Simulation summary

TaTiVN3 in P-6 by BEEF-vdW => volume 11 Å³ per atom
ordered Cd0.25Zn0.75Se in R3m, rhombohedral by DFT (PBEsol) => volume 24 Å³ per atom
SrCuBi in P-6m2, hexagonal by hybrid DFT (HSE06) => volume 28 Å³ per atom
VSnS2Te2 in P3m1, trigonal by HSE06+D3(BJ) => volume 23 Å³ per atom
Ga2Al3P5 in I-4m2 by DFT-LDA => volume 20 Å³ per atom
KLaSSe in R3m, rhombohedral by PBEsol+D3(BJ) => volume 28 Å³ per atom
YGe3 in Cmcm, orthorhombic, +1% uniaxial strain along [010] by r²SCAN+D3(BJ)-ATM => volume 21 Å³ per atom
Sr2CuS3 in Immm, orthorhombic by DFT (r2SCAN) => volume 24 Å³ per atom
NaAg3Cl3Br in P4/mmm, tetragonal by r²SCAN+D3(BJ)-ATM => volume 22 Å³ per atom
RbLuO2 in P63/mmc by r²SCAN+D3(BJ)-ATM => volume 16 Å³ per atom [experimental value: RbLuO2 (R-3m): volume 15.98 Å³/atom (diffraction)]
ordered In0.8Al0.2P0.2As0.8 in R3m, rhombohedral, -1% uniaxial strain along [11-20] by DFT (PBEsol) => volume 26 Å³ per atom
PbNbO3 in Pm-3m, cubic by DFT-LDA => volume 13 Å³ per atom
CuPt4 in I4/m, tetragonal by DFT (r2SCAN) => volume 15 Å³ per atom
MnCo2Al in Fm-3m, cubic by CHGNet 0.3.0 (machine-learned potential) => volume 12 Å³ per atom
Si3Ge2Sn in I-4m2, tetragonal, -3.6% uniaxial strain along [001] by DFT (PBEsol) => volume 23 Å³ per atom
Mg2Ga2O5 in R3m by SevenNet-l3i5 (machine-learned potential) => volume 11 Å³ per atom
GaAl3SbAs3 in R3m, -2.4% uniaxial strain along [1-100] by DFT (r2SCAN) => volume 24 Å³ per atom
lithium hafnium chloride (Li2HfCl6) in R-3, rhombohedral, -2% uniaxial strain along [11-20] by optB88-vdW => volume 22 Å³ per atom
silicon carbide (SiC) in P3m1, trigonal, -1.5% uniaxial strain along [11-20] by Vashishta (force field) => volume 10 Å³ per atom [experimental value: unstrained SiC (R3m): volume 10.33 Å³/atom (diffraction)]
Y2HfAs3 in P-3m1, trigonal by DFT (r2SCAN) => volume 23 Å³ per atom
D03 trimanganese silicide by hybrid DFT (HSE06) (remark: doubtful) => volume 11 Å³ per atom [experimental value: volume 11.67 Å³/atom (diffraction)]
Cd2Hg3Te5 in R3m, -3% biaxial strain in the (0001) plane by SevenNet-l3i5 (machine-learned potential) => volume 35 Å³ per atom
ScZrN2 in P4/mmm, tetragonal by DFT (PBEsol) => volume 11 Å³ per atom
inverse perovskite Ti3InN by DFT-LDA => volume 14 Å³ per atom
Nb2S in P4/nmm, tetragonal, +2% uniaxial strain along [110] by GFN1-xTB (tight binding) (remark: doubtful: it relaxed to a cell whose proportions differ from the given one's by over 8%) => volume 17 Å³ per atom
WSiO4 in I41md, tetragonal by DFT (PBEsol) => volume 9 Å³ per atom
HfTaV4 in F-43m by DFT-LDA => volume 15 Å³ per atom
magnesium metastannate (MgSnO3) in Cmcm, orthorhombic by DFT-LDA => volume 11 Å³ per atom
CrFeCoSn in F-43m, cubic by HISS (remark: doubtful) => volume 16 Å³ per atom
strontium stannate (SrSnO3) in Imma, orthorhombic by PET-MAD-S 1.6 (machine-learned potential) => volume 13 Å³ per atom [experimental value: SrSnO3 (Pnma): volume 13.13 Å³/atom (diffraction)]
aluminium phosphide (AlP) in P42/mnm, tetragonal by BLYP => volume 23 Å³ per atom
Au2Cu2SnSb in R3m, rhombohedral by r²SCAN+SOC => volume 20 Å³ per atom